Calculated properties

We ran r2SCAN+D3(BJ) on MoReS4 in R3m (at 3 GPa) and found that its cell length a is 3.174 Å, its unit-cell edge length c is 34.94 Å, its density ρ is 6.707 g/cm³, its mean NN distance is 2.386 Å, its shortest bond length from S to its first coordination sphere is 2.372 Å and its longest S bond length in the first coordination shell is 2.399 Å.
We ran DFT-PBE on ordered In0.75Al0.25N in Pm and found that its cell length a is 5.602 Å, its unit-cell parameter b is 3.444 Å, its unit-cell edge length c is 6.012 Å, its density ρ is 6.120 g/cm³, its mean NN distance is 2.037 Å and its conventional unit-cell parameter β is 90.21 degrees.
When CrFeHfGe2 in Pbcm is calculated with DFT-PBE, the cell length a is 7.715 Å, the unit-cell parameter b is 7.273 Å and the unit-cell edge length c is 5.134 Å.
We ran PBE+D3(BJ) on ordered WSe1.75Te0.25 in P3m1 (-1.2% biaxial strain in the (0001) plane) and found that its cell length a is 3.266 Å, its unit-cell edge length c is 25.95 Å, its density ρ is 9.810 g/cm³, its mean NN distance is 2.544 Å, its shortest bond length from Se to its first coordination sphere is 2.524 Å and its longest Se bond length in the first coordination shell is 2.532 Å.
We ran PBE+U on Ni6O12PSb in F-43m and found that its cell length a is 9.418 Å.
We ran r2SCAN+D3(BJ) on Pt4SSe4Te3 in Cm (+3.6% biaxial strain in the (001) plane) and found that its cell length a is 22.81 Å, its unit-cell parameter b is 3.968 Å, its unit-cell edge length c is 6.486 Å, its density ρ is 8.883 g/cm³, its mean NN distance is 2.537 Å and its shortest bond length from Pt to its first coordination sphere is 2.424 Å.
When As5Ga5InP in Cm (+1.5% biaxial strain in the (010) plane) is calculated with DFT-PBE, the cell length a is 15.40 Å, the unit-cell parameter b is 4.042 Å, the unit-cell edge length c is 9.892 Å, the density ρ is 4.871 g/cm³, the mean NN distance is 2.492 Å and the shortest bond length from P to its first coordination sphere is 2.431 Å.
We ran DFT-PBE on the chromium copper antimonide Cr2Cu9Sb3 in Pm and found that its cell length a is 4.967 Å, its unit-cell parameter b is 4.386 Å, its unit-cell edge length c is 9.872 Å and its conventional unit-cell parameter β is 104.4 degrees.
When CuAu-ordered GaAs0.5Sb0.5 is calculated with DFT-PBEsol, the cell length a is 4.169 Å, the unit-cell edge length c is 5.892 Å, the density ρ is 5.451 g/cm³ and the mean NN distance is 2.524 Å.
We ran DFT-PBE on Ag3Co3Sn2 in R3m (spins ferromagnetic) and found that its cell length a is 4.449 Å, its unit-cell edge length c is 22.21 Å, its density ρ is 9.652 g/cm³ and its mean NN distance is 2.672 Å.
We ran DFT-PBEsol on As2CrKO7 in C2 (-3% biaxial strain in the (001) plane) (remark: doubtful: the cells may differ in a second way, such as a distortion that only some of them made, so their differences needn't come from the stated change) and found that its cell length a is 7.467 Å, its unit-cell edge length c is 7.866 Å, its density ρ is 3.040 g/cm³, its mean NN distance is 1.819 Å, its shortest bond length from O to its first coordination sphere is 1.697 Å and its longest O bond length in the first coordination shell is 1.786 Å.
When Co10Pd5Ni in Pm is calculated with DFT-PBEsol, the cell length a is 4.441 Å, the unit-cell parameter b is 5.193 Å, the unit-cell edge length c is 8.244 Å, the density ρ is 10.31 g/cm³, the mean NN distance is 2.453 Å and the conventional unit-cell parameter β is 90.03 degrees.
When the lithium copper titanium sulfide LiCuTi4S8 in F-43m (+2% uniaxial strain along [111]) is calculated with DFT-PBE, the cell length a is 10.11 Å, the density ρ is 3.338 g/cm³, the mean NN distance is 2.343 Å, the shortest bond length from Cu to its first coordination sphere is 2.277 Å, the longest Cu bond length in the first coordination shell is 2.287 Å and the average transverse strain is -0.605 %.
We ran DFT-PBEsol on TaWMo2N2 in P21/m (-3% uniaxial strain along [100]) and found that its cell length a is 5.906 Å, its unit-cell parameter b is 3.084 Å, its unit-cell edge length c is 7.803 Å, its density ρ is 13.66 g/cm³, its mean NN distance is 2.140 Å and its shortest bond length from W to its first coordination sphere is 2.142 Å.
When BST50 (BaSrTi2O6) in Pmm2 (at 3 GPa) is calculated with DFT (r2SCAN), the cell length a is 3.934 Å, the unit-cell parameter b is 7.864 Å, the unit-cell edge length c is 3.944 Å, the density ρ is 5.671 g/cm³ and the mean NN distance is 2.100 Å.
When the calcium zirconium tin silicide CaZrSn2Si2 in Imm2 is calculated with DFT-PBE, the cell length a is 3.685 Å, the unit-cell parameter b is 3.834 Å, the unit-cell edge length c is 20.25 Å, the density ρ is 4.932 g/cm³ and the mean NN distance is 2.746 Å.
In the lab, PtCoO2 (R-3m) shows a = 2.823, c = 17.808 Å (delafossite, hexagonal setting, powder XRD). We ran DFT-PBEsol on PtCoO2 in R-3m and found that its cell length a is 2.809 Å, its unit-cell edge length c is 17.72 Å, its density ρ is 11.77 g/cm³ and its mean NN distance is 1.912 Å.
When the platinum nickel germanide PtNiGe in Pm is calculated with DFT-PBEsol, the cell length a is 6.254 Å, the unit-cell parameter b is 3.478 Å, the unit-cell edge length c is 6.381 Å, the density ρ is 13.31 g/cm³, the mean NN distance is 2.378 Å and the conventional unit-cell parameter β is 118.3 degrees.
When PbVAlO4 in Cmce is calculated with PBE+U, the cell length a is 12.09 Å, the unit-cell parameter b is 10.75 Å and the unit-cell edge length c is 5.569 Å.
When SrAl2Si2 (P-3m1) at ambient pressure is measured, a = 4.183, c = 7.41 Å (single crystal, 90 K, single-crystal diffraction). We ran DFT (r2SCAN) on SrAl2Si2 in P-3m1 (at 3 GPa) and found that its cell length a is 4.135 Å, its unit-cell edge length c is 7.311 Å, its density ρ is 3.033 g/cm³, its mean NN distance is 2.623 Å, its shortest bond length from Si to its first coordination sphere is 2.498 Å and its longest Si bond length in the first coordination shell is 2.551 Å.
When W2MoO9 in Cmmm (+1.5% biaxial strain in the (001) plane) is calculated with DFT-PBE, the cell length a is 7.571 Å, the unit-cell parameter b is 13.09 Å, the unit-cell edge length c is 3.823 Å, the density ρ is 5.329 g/cm³, the mean NN distance is 1.925 Å and the shortest bond length from Mo to its first coordination sphere is 1.911 Å.
We ran DFT-PBEsol on BrGeI2Rb in Cm (+1.2% uniaxial strain along [001]) and found that its cell length a is 8.464 Å, its unit-cell parameter b is 8.262 Å, its unit-cell edge length c is 5.610 Å, its density ρ is 4.173 g/cm³, its mean NN distance is 2.874 Å and its longest Rb bond length in the first coordination shell is 4.164 Å.
When CoGe2HfSi2 in R3m (-2% biaxial strain in the (11-20) plane) is calculated with DFT-PBE, the cell length a is 3.711 Å, the unit-cell edge length c is 23.78 Å, the density ρ is 7.567 g/cm³, the mean NN distance is 2.374 Å, the shortest bond length from Si to its first coordination sphere is 2.212 Å and the longest Si bond length in the first coordination shell is 2.709 Å.
When CuPt-ordered GaP0.5As0.5 in R3m (+1.5% biaxial strain in the (11-20) plane) is calculated with DFT-PBEsol, the cell length a is 3.959 Å, the unit-cell edge length c is 19.51 Å, the density ρ is 4.667 g/cm³, the mean NN distance is 2.397 Å, the shortest bond length from As to its first coordination sphere is 2.431 Å and the longest As bond length in the first coordination shell is 2.476 Å.